Simulation summary

MgTiO3 (magnesium titanate) [P4mm], under 5 GPa pressure | DFT-LDA | volume 11 Å³ per atom [experimental value: MgTiO3 (R-3) at ambient pressure: volume = 10.25 Å³/atom (diffraction)]
SnWO5 [I4mm], at 8 GPa | MACE-MPA-0 (machine-learned potential) | volume 18 Å³ per atom
barium strontium titanium oxide (Ba2SrTi3O9) [Cmmm], under biaxial strain of +2% in the (001) plane | vdW-DF-C09 | mean electron effective mass 0.58 electron masses
ThCr2Si2-type BaRu2As2 [I4/mmm] | revPBE | density of states within about 0.2 eV of the Fermi level 0.379 states/eV per atom
Sc6GaAlN8 [P3m1] | DFT (PBE) | theoretical smallest direct gap 1.214 eV
Bi3SbSe6, two-dimensional crystal | DFT (PBE) | electron affinity 4.7 eV
Pd4SiGe3 [P21/m], at 12 GPa | DFT (PBEsol) | theoretical band gap 0.0 eV
CoSi2 (cobalt disilicide) [P6/mmm] | SCAN (remark: doubtful: it includes the strain energy of another functional's geometry) | formation energy 0.5 eV per atom [experimental value: CoSi2 (Fm-3m): formation enthalpy = -98.7 kJ/mol (powder, 298 K, Knudsen effusion mass spectrometry)]